DFT results

Q: What does r2SCAN0 give for trigonal Cd₂SSe [#156]?
A: The calculated largest gap near EF is 2.850 eV and the calculated E_gap (HOMO-LUMO) is 2.850 eV.

Task: estimate the WC result for the (010) surface of Ti3NbCN3 [Cm] (6.0 Å film) (remark: doubtful: it includes the strain energy of another functional's geometry).
Answer: surface energy per unit area 3.21 J/m²

Q: What does DFT-PBEsol give for monoclinic GeHfSiO₆ [#3] (remark: doubtful: the cell and its end members may not have kept one structure)?
A: The energy relative to the composition-weighted average of GeSi₂O₆ and GeHf₂O₆ in their C222 forms is -3.012 meV atom⁻¹.

Task: estimate the SevenNet-0+D3(BJ) (machine-learned potential) result for Te_Bi (q = 0) (site 2 of 3) in a sheet of Bi₃SbSe₂Te₄ (20-atom cell, from the pure elements).
Answer: ΔEf 1.04 eV

Task: estimate the DFT-PBE result for Al_Sn in tetragonal Ag₂InSn [#123] (25% Al).
Answer: electronic density of states near the Fermi level (within about 0.4 eV) 0.360 states/eV per atom

Q: What does DFT-PBE give for a neutral Li interstitial in TiPtSi [F-43m] (24-atom cell)?
A: The maximum displacement of a host atom from its unrelaxed position is 0.068 Å.

Q: What does DFT (LDA) give for a (010) slab of monoclinic MgCd₄STe₄ [#8] (6.9 Å film) (remark: doubtful: it includes the strain energy of another functional's geometry)?
A: The surface energy per unit area is 0.42 J/m².

Q: What does DFT-r2SCAN give for a (100) slab of tetragonal perovskite strontium hafnate (5.7 Å film)?
A: The conduction band minimum below the vacuum level is 1.31 eV.

Task: estimate the PBE+D3(BJ) result for V_Sc (q = 0) in trigonal ScNbS₂Se₂ [#156] (24-atom cell).
Answer: electronic density of states near the Fermi level (within about 0.4 eV) 0.652 states/eV per atom

Task: estimate the DFT-PBEsol result for monoclinic Hf₂VC₃ [#10].
Answer: electronic density of states near the Fermi level (within about 0.4 eV) 0.346 states/eV per atom

Task: estimate the r2SCAN+rVV10 result for a two-dimensional (2D) nanosheet of trigonal MoSSe [#164] (1 layer).
Answer: calculated energy band gap 1.78 eV
In the lab, MoSSe (P3m1) shows an optical gap of 1.78 eV (film, 1 layer, 0 K, photoluminescence of the neutral exciton).

Task: estimate the PET-MAD-S 1.6 (machine-learned potential) result for a neutral Si vacancy (next to 4 Si) in Si7Ge [P-43m] (32-atom cell, Si-rich).
Answer: ΔEf 3.85 eV

Q: What does PBEsol+D3 give for S substituting for Sb (next to 4 Al) in GaAl5P4Sb2 [P1] (1 in 4) (remark: doubtful: it includes the strain energy of another functional's geometry)?
A: The substitution energy E_sub is -1.27 eV.

Task: estimate the DFT-PBEsol result for V_O (q = 0) (next to 1 Ge and 2 Ti) in orthorhombic TiGeO₄ [#65] (24-atom cell).
Answer: calculated largest gap near EF 1.135 eV and calculated E_gap (HOMO-LUMO) 1.135 eV

Q: What does DFT (LDA) give for trigonal NiZnSn₂ [#164]?
A: The electronic density of states near the Fermi level (within about 0.2 eV) is 0.370 states/eV per atom, the average vF is 9.125 10⁵ m/s, the modulus of rigidity (Hill average) is 42.41 GPa, the isotropic Young's modulus in the Voigt–Reuss–Hill (VRH) scheme is 110.8 GPa, the elastic tensor component C11 is 146.4 GPa and the elastic tensor component C12 is 77.74 GPa.

Task: estimate the DFT (LDA) result for a (110) slab of orthorhombic gallium phosphate (GaPO₄) [#20] (9.7 Å film).
Answer: conduction band minimum below the vacuum level 4.41 eV

Q: What does revTPSS give for the (001) surface of karrooite (MgTi2O5) [Cmcm] (5.0 Å film) (remark: doubtful: it includes the strain energy of another functional's geometry)?
A: The surface energy per unit area is 1.34 J/m².

Q: What does DFT-r2SCAN give for rhombohedral BaPtZnGa [#160] (remark: doubtful)?
A: The electronic density of states near the Fermi level (within about 0.4 eV) is 0.461 states/eV per atom.

Task: estimate the DFT-r2SCAN result for a (010) slab of orthorhombic MgCdZn₂O₄ [#38] (8.0 Å film).
Answer: conduction band minimum below the vacuum level 5.04 eV

Q: What does PET-MAD-S 1.6 (machine-learned potential) give for CdBiS2Br [C2/m]?
A: The heat of formation is -0.78 eV per atom.

Q: What does optB88-vdW give for a two-dimensional (2D) nanosheet of rhombohedral Ni₂SeTe [#160] (2 layers)?
A: The calculated energy band gap is 0.00 eV.

Q: What does DFT-r2SCAN give for a two-dimensional (2D) nanosheet of rhombohedral Zn₂PBr [#160] (3 layers) (remark: doubtful)?
A: The conduction band minimum below the vacuum level is 4.08 eV.

Q: What does DFT-PBE give for a (110) slab of fluorite-type nickel disilicide (3.8 Å film)?
A: The surface energy per unit area is 1.20 J/m².

Task: estimate the PBE+D3 result for a neutral Li interstitial in alpha-quartz SiO2 [P3121] (27-atom cell, O-rich) (remark: doubtful: it includes the strain energy of another functional's geometry).
Answer: ΔEf 1.42 eV